When SrZnAl2Si (I4mm) is calculated with DFT-r2SCAN, the atomic volume is 20.0 Å³/atom.
Measurements on PdS2 (Pbca) find a volume of 18.99 Å³/atom (diffraction). We ran DFT-r2SCAN on cubic PdS<sub>2</sub> and found that its atomic volume is 17.4 Å³/atom.
When PbBiO<sub>2</sub>I (Imma, #74) is calculated with DFT-HSE06, the atomic volume is 33.5 Å³/atom.
In the lab, UIr3B2 (P6/mmm) shows a volume of 13.24 Å³/atom (diffraction). We ran DFT-r2SCAN on UIr<sub>3</sub>B<sub>2</sub> (P6/mmm, #191) and found that its atomic volume is 13.5 Å³/atom.
When Sr<sub>2</sub>Ti<sub>2</sub>O<sub>5</sub> (P4/mmm, #123) is calculated with DFT-PBEsol, the atomic volume is 13.0 Å³/atom.
When TiRuP (P-62m, #189) is calculated with DFT-r2SCAN, the atomic volume is 13.7 Å³/atom.
When Rb<sub>3</sub>BrF<sub>2</sub> (P-3m1, #164) is calculated with DFT-r2SCAN, the atomic volume is 27.6 Å³/atom.
When Pd<sub>2</sub>TeSe<sub>6</sub> (R-3, #148) is calculated with DFT (LDA), the atomic volume is 20.2 Å³/atom.
When V<sub>14</sub>OsSb (C2/m, #12) is calculated with DFT-r2SCAN, the atomic volume is 13.7 Å³/atom.
When CaTl2Bi2Se2 (R-3m) is calculated with r²SCAN+rVV10, the atomic volume is 32.0 Å³/atom.
When LaAgAu<sub>2</sub>In<sub>4</sub> (P4/mmm, #123) is calculated with DFT-r2SCAN, the atomic volume is 23.9 Å³/atom.
We ran DFT-r2SCAN on BaIn2Pb2 (I4/mmm) and found that its atomic volume is 33.9 Å³/atom.
When AgGaTeSe (Cc, #9) is calculated with r²SCAN+rVV10, the atomic volume is 27.2 Å³/atom.
When Li<sub>4</sub>BaZn<sub>4</sub> (P-3m1, #164) is calculated with DFT-r2SCAN, the atomic volume is 20.4 Å³/atom.
In experiments on BaTiO3 (P4mm), the volume is 12.81 Å³/atom (298 K, diffraction). When tetragonal BaTiO<sub>3</sub> (P4mm, #99) is calculated with DFT-r2SCAN, the atomic volume is 13.0 Å³/atom.
We ran DFT-PBE on Sn<sub>3</sub>IrPO<sub>4</sub> (R3, #146) and found that its atomic volume is 15.9 Å³/atom.
We ran DFT-r2SCAN on PaGeS (P4/nmm, #129) and found that its atomic volume is 20.4 Å³/atom.
When K<sub>4</sub>Li<sub>5</sub>Au (I4/mmm, #139) is calculated with DFT-r2SCAN, the atomic volume is 39.4 Å³/atom.
We ran DFT-r2SCAN on cubic double perovskite Sr₂CdWO₆ (Fm3̄m) and found that its atomic volume is 13.9 Å³/atom.
When Hf<sub>2</sub>InS (P-6m2, #187) is calculated with DFT-r2SCAN, the atomic volume is 19.8 Å³/atom.
When Rb4Sr2Sb2O (I4/mmm) is calculated with DFT-PBEsol, the atomic volume is 31.8 Å³/atom.
We ran DFT-r2SCAN on Cu3Si5P8 (Pmm2) and found that its atomic volume is 17.8 Å³/atom.
When LaPtSb (P6<sub>3</sub>mc, #186) is calculated with DFT-r2SCAN, the atomic volume is 25.5 Å³/atom.
We ran DFT-r2SCAN on Zr<sub>2</sub>ReTc<sub>3</sub> (R-3m, #166) and found that its atomic volume is 17.1 Å³/atom.